At the PBEsol level, tetragonal Cu4ZrS4 [I-42m] (-0.8% (110) biaxial strain) shows a volume per atom of 17.6 Å3/atom.
At the r²SCAN level, tetragonal IrCu7 [P4/mmm] shows a volume per atom of 11.9 Å3/atom.
At the PET-OMat-S+D3(BJ) (machine-learned potential) level, orthorhombic ordered In0.5Al0.5P0.75Sb0.25 [Pmm2] shows a volume per atom of 24.8 Å3/atom.
According to MACE-MPA-0 (machine-learned potential), tetragonal HfTa2N [P4/nmm] has a volume per atom of 15.0 Å3/atom.
At the PBEsol level, rhombohedral Y6BiO12 [R-3] (-4.5% (11-20) biaxial strain) shows a volume per atom of 13.1 Å3/atom.
According to PBEsol, Pt2CdGa [P4/mmm] has a volume per atom of 15.6 Å3/atom.
According to MACE-MPA-0 (machine-learned potential), NbAu5 [Cmmm] (-2.4% uniaxial strain along [001]) (remark: doubtful: it relaxed to a cell whose proportions differ from the given one's by over 8%) has a volume per atom of 18.0 Å3/atom.
According to r2SCAN+rVV10, CuPt-ordered In0.5Al0.5P (pressure: 1 GPa) has a volume per atom of 22.5 Å3/atom.
According to HSE12+SOC, trigonal Cs2ZrCl6 [P-3m1] (uniaxially strained by +0.5% along [1-100]) has a volume per atom of 32.8 Å3/atom. Experimentally, unstrained Cs2ZrCl6 (Fm-3m) has a volume of 31.50 Å³/atom (diffraction).
According to AM05, cubic Ca2AlVO6 [Fm-3m] has a volume per atom of 10.3 Å3/atom.
According to optB88-vdW, monoclinic In2BBi3 [Cm] has a volume per atom of 28.0 Å3/atom.
According to PET-MAD-S 1.6 (machine-learned potential), orthorhombic Cs2AgTaSe4 [Fddd] (uniaxially strained by +1% along [010]) has a volume per atom of 35.9 Å3/atom.
At the HISS level, cubic Mn2FeSi [F-43m] (remark: not the ground state; doubtful: the cell isn't fully relaxed) shows a volume per atom of 14.6 Å3/atom.
At the HSE03 level, hexagonal Zr4SbC2As [P-6m2] shows a volume per atom of 17.0 Å3/atom.
According to PET-OMat-S (machine-learned potential), rhombohedral CaIn2SnO6 [R3] (pressure: 12 GPa) has a volume per atom of 12.5 Å3/atom.
At the SevenNet-0 (machine-learned potential) level, hexagonal Sc2HfO [P63/mmc] (remark: doubtful: it relaxed to a cell whose proportions differ from the given one's by over 8%) shows a volume per atom of 18.0 Å3/atom.
According to r2SCAN+D3(BJ)-ATM, K4OBrI [I4mm] has a volume per atom of 32.2 Å3/atom.
According to OFR2, orthorhombic MgScInSi [Pmmm] has a volume per atom of 19.2 Å3/atom.
At the r²SCAN level, tetragonal Li4IrCu [I422] shows a volume per atom of 15.5 Å3/atom.
According to HSE06, tetragonal K2GaF5 [P4/mmm] has a volume per atom of 17.5 Å3/atom.
At the PBEsol level, orthorhombic Ga4N2AsSb [Pmm2] shows a volume per atom of 17.9 Å3/atom.
According to HSE06, tetragonal GdFe2Si2 [I4/mmm] (remark: doubtful) has a volume per atom of 15.2 Å3/atom.
At the HSE06 level, monoclinic In2GaN3 [Pm] shows a volume per atom of 14.0 Å3/atom.
According to HSE06, tetragonal FeNi5Zn2C2 [I4/mmm] has a volume per atom of 10.3 Å3/atom.